GeSe, freestanding sheet | DFT-PBEsol | lattice constant a: 3.941 Å | b lattice parameter: 4.052 Å | mean distance to the closest neighbouring atom: 2.506 Å | vertical height h between the lowest and highest atoms: 2.651 Å | shortest center-to-vertex distance in the Ge coordination polyhedron: 2.506 Å | maximum first-shell bond length around germanium: 2.669 Å
tetragonal MnAuAl₄ in #97, [001] axis strained uniaxially by +0.75% | DFT-PBE | lattice constant a: 6.161 Å | unit-cell parameter c: 5.204 Å | volumetric mass density: 6.051 g/cm3 | mean distance to the closest neighbouring atom: 2.630 Å | shortest center-to-vertex distance in the Mn coordination polyhedron: 2.602 Å | maximum first-shell bond length around manganese: 2.644 Å
Mo₅B₂Si T2 phase, -1.2% equibiaxial strain in (001) | DFT (r2SCAN) | lattice constant a: 5.949 Å | unit-cell parameter c: 11.22 Å | volumetric mass density: 8.852 g/cm3 | mean distance to the closest neighbouring atom: 2.270 Å | shortest center-to-vertex distance in the B coordination polyhedron: 1.986 Å | maximum first-shell bond length around boron: 2.392 Å; vs lab value: unstrained Mo5B2Si (I4/mcm): a = 6.027, c = 11.067 Å; unstrained Mo5B2Si (T2, tetragonal D8, I4/mcm): density = 8.8 g/cm³
rhombohedral ordered In₀.₅Ga₀.₅Se in #160, +1% equibiaxial strain in (0001) | PBE+D3(BJ) | lattice constant a: 3.935 Å | unit-cell parameter c: 24.21 Å | volumetric mass density: 5.254 g/cm3 | mean distance to the closest neighbouring atom: 2.580 Å | shortest center-to-vertex distance in the Se coordination polyhedron: 2.528 Å | maximum first-shell bond length around selenium: 2.639 Å
monoclinic ordered Hf₀.₂₅Ti₀.₇₅O₂ in #8, -1% equibiaxial strain in (100) | DFT-PBE | lattice constant a: 12.61 Å | b lattice parameter: 3.788 Å | unit-cell parameter c: 6.651 Å | volumetric mass density: 4.899 g/cm3 | mean distance to the closest neighbouring atom: 1.876 Å | shortest center-to-vertex distance in the Hf coordination polyhedron: 1.945 Å
orthorhombic Sr₂BiNbO₆ in #25 | DFT-PBE | lattice constant a: 4.021 Å | b lattice parameter: 7.937 Å | unit-cell parameter c: 5.477 Å | volumetric mass density: 5.444 g/cm3 | mean distance to the closest neighbouring atom: 2.099 Å
TaNb2C3 in Immm, +1% biaxial strain in the (001) plane | DFT (LDA) | lattice constant a: 3.159 Å | b lattice parameter: 4.466 Å | unit-cell parameter c: 9.325 Å | volumetric mass density: 10.17 g/cm3 | mean distance to the closest neighbouring atom: 2.212 Å | shortest center-to-vertex distance in the Ta coordination polyhedron: 2.202 Å
tetragonal HoCo₂As₂ in #129 | DFT-PBE | lattice constant a: 4.082 Å | unit-cell parameter c: 9.378 Å
orthorhombic ordered Zr₀.₅Ti₀.₅Si in #47, under an applied pressure of 12 GPa | DFT-PBE | lattice constant a: 3.723 Å | b lattice parameter: 3.831 Å | unit-cell parameter c: 4.208 Å | volumetric mass density: 5.402 g/cm3 | mean distance to the closest neighbouring atom: 2.671 Å | shortest center-to-vertex distance in the Si coordination polyhedron: 2.671 Å
hexagonal KMo₃S₃ in #176 | DFT-PBEsol | lattice constant a: 8.723 Å | unit-cell parameter c: 4.396 Å | volumetric mass density: 4.851 g/cm3 | mean distance to the closest neighbouring atom: 2.589 Å | shortest center-to-vertex distance in the S coordination polyhedron: 2.460 Å | maximum first-shell bond length around sulfur: 2.563 Å; vs lab value: a = 8.72, c = 4.408 Å (Tl2Mo6Se6 type, powder, X-ray diffraction)
Mg3ZnO4 in Cmmm | DFT-PBEsol | lattice constant a: 5.971 Å | b lattice parameter: 8.453 Å | unit-cell parameter c: 2.993 Å | volumetric mass density: 4.447 g/cm3 | mean distance to the closest neighbouring atom: 2.103 Å
tetragonal Ba₃TaTi₂O₉ in #123 | DFT-PBE | lattice constant a: 4.067 Å | unit-cell parameter c: 12.30 Å | volumetric mass density: 6.797 g/cm3 | mean distance to the closest neighbouring atom: 2.172 Å
wurtzite GaAs in #186, [0001] axis strained uniaxially by -0.75% | DFT-PBEsol | lattice constant a: 4.016 Å | unit-cell parameter c: 6.558 Å | volumetric mass density: 5.244 g/cm3 | mean distance to the closest neighbouring atom: 2.459 Å | shortest center-to-vertex distance in the As coordination polyhedron: 2.459 Å | maximum first-shell bond length around arsenic: 2.461 Å; vs lab value: unstrained GaAs (P63mc): a = 3.989, c = 6.564 Å (powder); unstrained GaAs (zincblende, F-43m): density = 5.3 g/cm³ (300 K)
orthorhombic HfZrNi₂Al₂ in #38 | DFT-PBEsol | lattice constant a: 6.860 Å | b lattice parameter: 11.83 Å | unit-cell parameter c: 6.829 Å | volumetric mass density: 7.931 g/cm3 | mean distance to the closest neighbouring atom: 2.549 Å | shortest center-to-vertex distance in the Zr coordination polyhedron: 2.669 Å
trigonal NiBN₂ in #164, under an applied pressure of 8 GPa | rev-vdW-DF2 | lattice constant a: 2.547 Å | unit-cell parameter c: 12.30 Å | volumetric mass density: 4.689 g/cm3 | mean distance to the closest neighbouring atom: 1.630 Å | average nearest-neighbor distance at the 3-coordinate Ni site: 1.790 Å
hexagonal CrTaSe₄ in #187 | rev-vdW-DF2 (remark: doubtful) | lattice constant a: 3.336 Å | unit-cell parameter c: 12.74 Å | volumetric mass density: 7.425 g/cm3 | mean distance to the closest neighbouring atom: 2.523 Å